Simulation summary

## CdTa₂O₆ in Imm2, orthorhombic
GAM results
directional harmonic mean hole mass ⟨1/mh*⟩⁻¹: 2.116 m_0

## MgO2 in Pa-3, -3% biaxial strain in the (001) plane, other dimensions held
DFT-r2SCAN results
strain energy: 21.66 meV per atom
average in-plane normal stress (+ tensile, − compressive): -12.59 GPa

## AlSb in P6₃/mmc, hexagonal, biaxial ε∥ = -1%, (0001) plane
WC results
DOS within ~0.2 eV of EF: 0.383 states/eV per atom
avg. Fermi velocity vF: 7.642 10⁵ m/s

## TaVW₂ in Imm2, orthorhombic, cell parameters taken from TaNbW₂
DFT-r2SCAN results
DOS within ~0.2 eV of EF: 0.858 states/eV per atom
avg. Fermi velocity vF: 4.398 10⁵ m/s
unscreened plasma energy averaged over polarisation directions: 5.829 eV
bulk resistivity × MFP, directional mean: 8.121 10⁻¹⁶ Ω m²

## SrCa₅O₆ in C2/m, monoclinic
rigid-ion Morse (force field) results
average volume per atom: 14.1 Å^3/atom

## InS in R-3m, rhombohedral, applied [11-20]–[0001] shear of +4.5%
r2SCAN+D3(BJ) results
lowest Γ-point phonon frequency excluding acoustic modes (imaginary reported as negative): 46.62 cm-1

## MgZnO₂ in P-6m2, hexagonal, at a pressure of 1.5 GPa
WC results
average volume per atom: 11.1 Å^3/atom

## ZrGaAl₂ in I4/mmm, tetragonal
DFT-r2SCAN results
lowest Γ-point phonon frequency excluding acoustic modes (imaginary reported as negative): 69.88 cm-1

## CrNi₂PtN in P4/mmm, tetragonal
rev-vdW-DF2 results
calculated band-gap energy: 0.00 eV

## Ti₃ZnN in P6₃/mmc, hexagonal
DFT-r2SCAN results
DOS within ~0.2 eV of EF: 0.366 states/eV per atom

## TeSe2 in C2, -3% uniaxial strain along [010]
PET-OMat-S+D3(BJ) (machine-learned potential) results
remark: doubtful: it relaxed to a cell whose proportions differ from the given one's by over 8%
strain energy: 2.047 meV per atom
uniaxial stress σ (positive in tension): -0.795 GPa

## Hf₂CN₄ in P-3m1, trigonal, [0001] axis strained uniaxially by +2%
DFT-HSE06 results
calculated band-gap energy: 3.49 eV

## MgLa2SiO6 in C2/m
DFT-r2SCAN results
static dielectric constant: 24.5

## Sr2NiCuSb2 in P-6m2, +2.4% biaxial strain in the (0001) plane, other dimensions held
DFT-PBEsol results
remark: without LO-TO splitting
highest-frequency Γ mode without LO–TO splitting: 183 cm-1

## Ti3Pt in Pm-3n, +2% biaxial strain in the (111) plane, other dimensions held
DFT-HSE06 results
DOS within ~0.2 eV of EF: 0.884 states/eV per atom
strain energy: 13.95 meV per atom
average in-plane normal stress (+ tensile, − compressive): 6.675 GPa

## GeAs₂Te₄ in R-3m, rhombohedral, biaxial ε∥ = -1.2%, (0001) plane
r2SCAN+rVV10 results
(0001) out-of-plane strain: 1.308 %

## In₄AlP₄Sb in Imm2, orthorhombic, uniaxial [010] strain of +1.5%, laterally clamped
DFT-HSE06 results
calculated band-gap energy: 0.92 eV

## rhombohedral Sb in R-3m, +1% biaxial strain in the (11-20) plane
vdW-DF3-opt2 results
average volume per atom: 31.6 Å^3/atom
expt.: unstrained Sb (R-3m): volume = 30.21 Å³/atom (299 K, diffraction)

## Mg3CdSSeTe2 in Cm
vdW-DF2 results
average volume per atom: 31.3 Å^3/atom

## Ca6HfS8 in Fm-3m
DFT-PBEsol results
ΔEf: -2.11 eV atom⁻¹

## BaPdSiGe₂ in I4mm, tetragonal
DFT-PBEsol results
elastic modulus C33: 134.7 GPa
elastic modulus C44: 53.00 GPa
unscreened plasma energy averaged over polarisation directions: 5.129 eV
Drude ħω_p (ab-plane component): 5.532 eV
c-axis Drude plasma frequency: 4.207 eV
bulk resistivity × MFP, directional mean: 14.89 10⁻¹⁶ Ω m²

## Ga₂STe₂ in Cc, monoclinic
r2SCAN+D4 results
directional harmonic mean hole mass ⟨1/mh*⟩⁻¹: 0.462 m_0

## Zn₄S₂SeTe in I-42m, tetragonal
MACE-MPA-0 (machine-learned potential) results
remark: without LO-TO splitting
highest-frequency Γ mode without LO–TO splitting: 263 cm-1

## Ti4Si3Pd in P4/mmm
DFT-PBEsol results
Debye temperature (elastic): 488.6 K